DFT (r2SCAN) predicts that the (01-12) surface of Sr3HfV2O9 (P-3m1) has an E_vac − E_F of 3.24 eV.
a thermal average over PBEsol's bands (fitted to HSE06's, with spin-orbit coupling) predicts that LiInSi (F-43m) (carriers: holes) has a HSE06 hole conductivity mass m*_cond of 0.207 m_0.
DFT (r2SCAN) gives β-GaN a largest eigenvalue of κ_lat (r2SCAN, phonon BTE, T = 300 K) of 224.11 W m-1 K-1.
Boltzmann equation in PET-MAD, on a structure that the potential relaxed and DFT didn't gives Mg2Zr7O16 (#2) (temperature: 300) an average lattice thermal conductivity at 300 K from the Boltzmann transport equation with a machine-learned potential of 1.54 W m-1 K-1, a maximum directional lattice thermal conductivity κ_lat at T = 300 K (BTE with MLIP force constants) of 1.62 W m-1 K-1, a lattice thermal conductivity along the least conductive direction at 300 K (BTE, machine-learned potential) of 1.48 W m-1 K-1, a MLIP-based Boltzmann-transport lattice thermal conductivity anisotropy (highest/lowest direction) at 300 K of 1.10, an average lattice thermal conductivity without isotope scattering at 300 K from the Boltzmann transport equation with a machine-learned interatomic potential of 1.54 W m-1 K-1 and an average phonon linewidth as a percentage of frequency at 300 K from a BTE calculation with a machine learning potential (MLP) of 6.32 %.
DFT (r2SCAN) gives half-Heusler NbRuSb (F-43m) (carriers: holes, per-atom: 0.1) a superconducting T_c at 0.1 holes/atom (r2SCAN) of 0.0 K, a r2SCAN superconducting transition temperature from anisotropic theory with 0.1 holes per atom of 0.0 K, an electron-phonon coupling strength calculated with r2SCAN at a hole concentration of 0.1 per atom of 0.27 and a logarithmic average phonon frequency ω_log at 0.1 holes per atom in r2SCAN of 20.0 meV.
DFT (r2SCAN) gives NiPt(CN)6 (#225) a magnetic moment per atom of 0.00 μ_B/atom.
self-consistent phonons (a learned potential corrected by r2SCAN, on DFT's structure as the potential relaxed it when warm) gives Ag4AsSe4Cl (P4/n) a SCPH lattice vibrational free energy at 600 K (r2SCAN-corrected machine-learned force field) of -223.3 meV/atom and a SCPH anharmonicity parameter σ at T = 600 K with an interatomic potential corrected to the r2SCAN level of 0.44.
DFT (r2SCAN) gives MnFe3Si4 (#146) an incompressibility of 210 GPa.
DD-RSH-CAM with spin-orbit coupling predicts that MgAs2O6 (P-31m) has a theoretical bandgap of 7.14 eV.
DFT (r2SCAN) gives ordered Ta0.5Nb2.5Ga (#115) a crystallographic density D_x of 9.48 g/cm3, a decomposition energy ΔE_d (compound minus competing phases) of 66 meV/atom, an E_coh of 5.94 eV/atom and a N(E_F) of 1.49 per eV per atom.
G0W0 with spin-orbit coupling predicts that ordered InSb0.25P0.75 (#115) has a theoretical bandgap of 0.59 eV.
HSE06+D3 predicts that AuSiAs (#160) has a static relative permittivity of 11.3.
DFT (r2SCAN) gives YMoB4 (#55) a crystallographic density D_x of 5.96 g/cm3, a decomposition energy ΔE_d (compound minus competing phases) of -41 meV/atom and an E_coh of 6.41 eV/atom.
r2SCAN+U, Reuss's bound at 300 K gives RhTiSbO6 (#102) a bulk modulus at 300 K (Reuss average, r2SCAN+U) of 219.5 GPa.
DFT (PBEsol) gives ordered Rb0.5K0.5TaO3 (#225) a cell volume per atom of 12.9 Å³/atom.
r2SCAN+rVV10 gives Rb2PrSbSe4 (#11) a crystallographic density D_x of 4.88 g/cm3 and a decomposition energy ΔE_d (compound minus competing phases) of 27 meV/atom.
DFT (r2SCAN) gives In2PS (#187) an E_f of -0.32 eV/atom.
hybrid DFT (HSE06) predicts that CaTiTa3V2Co2Ru4Sb7 (#160) has a theoretical smallest valence-to-conduction band separation at the same k-point of 1.14 eV.
DFT (r2SCAN) predicts that AlAsO4 (#2) has a crystallographic density D_x of 5.20 g/cm3, a decomposition energy ΔE_d (compound minus competing phases) of 35 meV/atom and an E_coh of 5.11 eV/atom. As measured, AlAsO4 (trigonal, P3121) has a density of 3.25 g/cm³ (298 K).
DFT (r2SCAN) gives the (11-26) surface of MgSn(BO3)2 (R-3) a surface energy σ of 1.27 J/m^2.
DFT (r2SCAN) gives the SiO2(20-1) surface (#5) a surface energy σ of 2.17 J/m^2. Experiment gives SiO2 (amorphous) a mean surface energy of 0.259 J/m² (296 K, surface in air, HF solution calorimetry).
DFT (r2SCAN) predicts that the (102) surface of Ir2InP (Pmmn) has an E_vac − E_F of 4.76 eV.
hybrid DFT (HSE06) predicts that ErCuO2 (#194) (remark: 4f levels left out) has a theoretical bandgap of 3.99 eV.
hybrid DFT (HSE06) predicts that SrIrO3 (#148) has a theoretical bandgap of 0.00 eV. In experiments on SrIrO3 (Pnma), the band gap is 0 eV (a metal, no gap).
r2SCAN+rVV10 gives TiTeSe2O8 (#73) an E_f of -1.49 eV/atom.
Boltzmann equation in PET-MAD, on a structure that the potential relaxed and DFT didn't, with Ca's mass set to 112 gives CaLu2O4 (#227) (temperature: 300, mass of: Ca, mass: 112.0) an average κ_L at 300 K (MLIP, BTE, one element's mass modified) of 12.31 W m-1 K-1, a phonon thermal conductivity κ_ph in the best heat-conducting direction at 300 K with the mass of one atomic species altered (Boltzmann transport, machine learning interatomic potential) of 12.31 W m-1 K-1, a lowest directional κ_L at 300 K from the phonon Boltzmann transport equation using a machine-learning interatomic potential, with one element's mass modified of 12.31 W m-1 K-1, a lattice thermal conductivity anisotropy ratio κ_max/κ_min at 300 K (BTE, machine-learned potential, one element's mass changed) of 1.00, a directionally averaged lattice thermal conductivity of the isotopically pure crystal at 300 K from the Boltzmann transport equation using a machine-learned interatomic potential, with a modified mass for one element of 12.42 W m-1 K-1 and a MLIP-BTE average phonon linewidth normalized by frequency at 300 K with mass substitution on one element of 1.74 %.
hybrid DFT (HSE06) predicts that Li3TaTe4 (#215) (temperature: 300) has a lattice contribution to the thermal conductivity at 300 K, maximum over all directions (Boltzmann transport, HSE06) of 1.15 W m-1 K-1, a directionally averaged lattice thermal conductivity κ_L of the isotopically pure crystal at 300 K from the HSE06 phonon BTE of 1.16 W m-1 K-1, a four-phonon contribution to the total scattering rate of heat-carrying phonons at 300 K (HSE06) of 47 %, a Λ_50 at 300 K (phonon BTE, HSE06) of 60.1 nm, a κ_L along a at 300 K (HSE06, BTE) of 1.15 W m-1 K-1 and a κ_lat along the b axis at 300 K from the phonon Boltzmann equation in HSE06 of 1.15 W m-1 K-1.
r2SCAN+rVV10 predicts that Sc2Se2S (#166) has a magnetic moment per atom of 0.00 μ_B/atom.
Meep, on r2SCAN predicts that Hf3CN (#160) has an extinction ratio of the wire-grid polariser at a wavelength of 193 nm of 29.8 dB and a WGP transmittance at 193 nm of 27 %.
hybrid DFT (HSE06) predicts that PtSe (#135) has a cell volume per atom of 19.7 Å³/atom.
r2SCAN+rVV10 gives PtSnSe (#61) a theoretical bandgap of 0.30 eV.
rev-vdW-DF2 gives Po3Te2 (#166) a crystallographic density D_x of 8.36 g/cm3, a decomposition energy ΔE_d (compound minus competing phases) of 7 meV/atom and a N(E_F) of 0.61 per eV per atom.